DFT results

[r²SCAN] Fe3Ni6Ga (Cmmm): shear modulus = 85 GPa, E-modulus = 223 GPa
[r²SCAN] MgZr2Cu (P4mm), (110) surface: workfunction = 3.73 eV
[r²SCAN] Cu4ZrTe4 (P-43m): formation energy from the elements = -0.37 eV atom⁻¹
[r²SCAN] SrGaGe (P63/mmc): net magnetic moment μ = 0.00 μB/atom
[the study of a defect (r2SCAN, along one configuration coordinate)] Cu2ZnIn2S5 (Cm), Ag_In: full width at half-maximum (FWHM) of the defect-related PL band at 300 K = 0.17 eV
[r2SCAN+rVV10] LaNiGa (P21/c): formation energy from the elements = -0.61 eV atom⁻¹
[r²SCAN] UB4 (P4/mbm): bulk elastic modulus = 184 GPa [observed: bulk modulus 194.2 GPa (polycrystal, resonant ultrasound)]
[r²SCAN] CaPd2Au3 (P6/mmm), (20-21) surface: workfunction = 4.29 eV